At the MS-PBEl level, orthorhombic InBPAs (#25) shows an E_f of 0.1 eV/atom.
At the HSE12s level, orthorhombic Cu4CdCaO6 (#25) ((100) biaxial strain, ε_∥ = +3%, ε_⊥ = 0) shows a theoretical VBM–CBM gap of 0.0 eV.
At the PET-OMAD-S (machine-learned potential) level, Na2SnSTe2 (P3m1) shows an E_f of -0.5 eV/atom.
At the HSE level, LaSeO3H (P21/m) shows a density of 3.803 g/cm3, a ⟨d_NN⟩ of 1.905 Å, an a of 4.685 Å, a b-axis lattice constant of 7.363 Å, a length of lattice vector c of 6.778 Å and a ∠(a, c) of the conventional cell of 94.56 °.
At the LDA level, hexagonal Zr2S (#194) (+1.5% uniaxial deformation along [0001], cell otherwise fixed) shows an electronic density of states near the Fermi level (within about 0.2 eV) of 0.470 states/eV per atom, an energy relative to the unstrained structure of 3.962 meV per atom and an axial stress under uniaxial loading (tensile positive) of 4.034 GPa.
According to r²SCAN+D4, ZnCdO2 (P4/mmm) (+3.6% uniaxial strain along [001]) has an electronic density of states near the Fermi level (within about 0.2 eV) of 0.047 states/eV per atom, an energy relative to the unstrained structure of 6.384 meV per atom and an axial stress under uniaxial loading (tensile positive) of 4.951 GPa.
According to r²SCAN, hexagonal Al2GaN3 (#186) (under biaxial strain of -0.5% in the (0001) plane) has a lowest zone-center optical phonon frequency (negative if imaginary) of 81.28 cm⁻¹, a mean phonon thermal conductivity κ_ph at a temperature of 300 K of 169.9 W/(m·K), a lattice thermal conductivity perpendicular to the c axis at 300 K of 204.0 W/(m·K), a c-axis phonon thermal conductivity κ_ph at T = 300 K of 101.6 W/(m·K) and a κ_l,avg (300 K, no isotope scattering) of 178.9 W/(m·K).
At the LDA level, cubic SnPtTa6 (#200) (remark: doubtful: the average over energy may be far from the value at the Fermi level itself, and can even change the other way) shows an electronic density of states near the Fermi level (within about 0.2 eV) of 1.328 states/eV per atom.
According to MACE-MPA-0 (machine-learned potential), Sc3PtNi2 (P4/mmm) has a lowest zone-center optical phonon frequency (negative if imaginary) of 75.08 cm⁻¹.
As measured, Mg2GeO4 (Fd-3m) at ambient pressure has a volume of 10.01 Å³/atom (diffraction). At the rigid-ion Morse (force field) level, spinel Mg2GeO4 (at 6 gigapascals) shows a volume per atom of 10 A^3/atom.
Experimentally, AuZn (Pm-3m) has a formation enthalpy of -46.1 kJ/mol (298 K). According to LDA, B2 AuZn (Pm-3m) has an E_f of -0.2 eV/atom.
At the r²SCAN level, orthorhombic Co2MoTa (#65) shows a v_t (polycrystal) of 2.560 km s⁻¹ and a Θ_D (elastic) of 362.3 K.